DFT results

With DFT-r2SCAN, we obtain for TlCd(NO2)3 (No. 146) (remark: signs depend on the cell's orientation) an electronic term of the EO tensor element r33 of 3.05 pm/V, an electronic term of the EO tensor element r11 of 0.54 pm/V, an electronic term of the EO tensor element r13 of 1.01 pm/V, an electronic term of the EO tensor element r51 of 1.00 pm/V, an electronic term of the EO tensor element r41 of 0.00 pm/V and an electronic term of the EO tensor element r22 of -0.06 pm/V.

With HSE06 with spin–orbit coupling, we obtain for hole transport in SrZnPF (No. 129) a 900 K Seebeck coefficient when doped to 1e+18 carriers per cubic centimeter of 718 uV/K, a 900 K Seebeck coefficient when doped to 1e+19 carriers per cubic centimeter of 520 uV/K, a 900 K Seebeck coefficient when doped to 1e+20 carriers per cubic centimeter of 321 uV/K and a 900 K Seebeck coefficient when doped to 1e+21 carriers per cubic centimeter of 123 uV/K.

Calculations on NbSbO4 (Pna21) with DFT-r2SCAN yield a computed lowest direct bandgap of 3.09 eV and a computed band gap in the presence of spin-orbit coupling of 2.97 eV. Experimentally, NbSbO4 (Pna21) has a band gap of 3.12 eV (powder) and a band gap of 3.1 eV (powder, diffuse reflectance).

Calculations on KCoO2 (No. 122) with r2SCAN+U and HSE06 yield a static dielectric constant of 24.

With DFT-r2SCAN, we obtain for Y2ZrO5 (Pnma) a maximum polar LO phonon wavenumber of 674 1/cm.

With r2SCAN+rVV10, we obtain for ordered Mg0.2Cd0.8Te (No. 160) a F_vib(50 K) of 19 meV atom⁻¹, a F_vib(100 K) of 10 meV atom⁻¹, a F_vib(200 K) of -20 meV atom⁻¹, a F_vib(298 K) of -63 meV atom⁻¹, a F_vib(600 K) of -237 meV atom⁻¹ and a F_vib(1000 K) of -527 meV atom⁻¹.

With DFT-r2SCAN, we obtain for Sr2YMnS5 (Cmc21) (at 300 K) a 100 × F_cubic/F_harmonic at classical thermal displacements of 21, a four-phonon share of heat-carrying phonon scattering in per cent of 10 and a percentage of κ_lat carried by phonon coherences of 14.

Calculations on MgInRhO4 (P4122) (at 600 K) with DFT-r2SCAN yield a phonon frequency below which 50% of the heat is carried of 61 1/cm and a phonon frequency below which 90% of the heat is carried of 133 1/cm.

Calculations on ScWN3 (P21/m) (at 300 K) with DFT-r2SCAN yield a median mean free path Λ of thermal energy carriers of 42 nm, a median phonon group velocity (heat-carrying modes) of 3.0 km/s and a thermal-conductivity-weighted median phonon lifetime of 14 ps.

With r2SCAN with spin–orbit coupling, we obtain for electrons as charge carriers in CaZnAs (No. 12) (remark: The undoped crystal's own electrons and holes change the coefficient by 10 μV/K or more up to 10¹⁸ per cm³ at 600 K and up to 10¹⁹ at 900 K, and the second set's often at heavier doping and lower temperature too. Those values hang on the gap, and on giving electrons and holes the same relaxation time. r2SCAN usually makes a gap too narrow. HSE06 gives these bands a gap of 0.77 eV) a peak τ-scaled power factor σS²/τ at 300 K of 16 ×10¹⁰ W/(m K² s), a peak τ-scaled power factor σS²/τ at 600 K of 45 ×10¹⁰ W/(m K² s) and a peak τ-scaled power factor σS²/τ at 900 K of 76 ×10¹⁰ W/(m K² s).

Calculations on wurtzstannite Cu2CdGeS4 with DFT-r2SCAN yield a specific heat at constant volume at 298 K of 0.412 J g⁻¹ K⁻¹.

With HSE06 with spin–orbit coupling, we obtain for electrons in BaAg2SiSe4 (I222) a 600 K Seebeck coefficient when doped to 1e+18 carriers per cubic centimeter of -408 uV/K, a 600 K Seebeck coefficient when doped to 1e+19 carriers per cubic centimeter of -222 uV/K and a 600 K Seebeck coefficient when doped to 1e+20 carriers per cubic centimeter of -102 uV/K.